Calculated properties

[PBEsol] Ti₃C₂Si MAX phase: lattice constant a = 3.042 Å, lattice constant c = 17.58 Å [experiment: a = 3.065, c = 17.635 Å (diffraction)]
[MS-PBEl] intermetallic MgLaCuZn(110) surface (F4̄3m, #216), d_slab = 9.7 Å (remark: doubtful: it includes the strain energy of another functional's geometry): surface energy = 0.92 J/m2
[LDA] intermetallic TiTaMn, film, in (110) orientation,, ca. 11 Å thick, outermost manganese exchanged for hafnium: density of states within about 0.2 eV of the Fermi level = 1.009 states/eV per atom
[r²SCAN] intermetallic Zr₃ScIr₆In₄ (Pm, #6): formation energy = -0.73 eV/atom
[PET-MAD-S 1.6 (machine-learned potential)] ScZrRuIn (P4mm), (110) surface, 6.8 Å film: surface energy = 1.47 J/m2
[HISS+SOC] intermetallic BaAu₂InBi(100) surface (I4̄m2, #119), d_slab = 9.4 Å: work function = 3.76 eV
[PBEsol] YPd2Sn, (110) film, about 7 Å thick: work function = 3.66 eV
[HSE06] intermetallic WRh₂Co(010) surface (Ama2, #40), d_slab = 9.2 Å: density of states within about 0.2 eV of the Fermi level = 0.481 states/eV per atom, spin polarisation near the Fermi level = -24.34 %
[r²SCAN] AlB2-type CrB₂: density of states within about 0.4 eV of the Fermi level = 0.400 states/eV per atom, spin polarisation near the Fermi level = 62.47 %, largest spin moment on one atom = 2.074 μB [experiment: ordered moment 0.5 μB (hexagonal C32 (AlB2-type), single crystal, for Cr, neutron scattering)]
[CAM-B3LYP] PbCdSn₂Se₃S (Cm, #8) (remark: doubtful: it includes the strain energy of another functional's geometry): energy of mixing from PbCdSn2Se4 and PbCdSn2S4 in the C2/m structure = 2.398 meV/atom
[PBEsol+DMFT] manganese zinc telluride (MnZn₃Te₄) (P4̄2m, #111), antimony substitutional on tellurium (Sb(Te)), 1/16 substitution: largest lasting moment of a d shell in the paramagnet = 4.759 μB, largest instantaneous moment of a d shell = 4.786 μB
[LDA] AlB2-type VB₂, aluminum substitutional on vanadium (Al(V)), 1/8 substitution (remark: doubtful: it includes the strain energy of another functional's geometry): substitution energy = 2.58 eV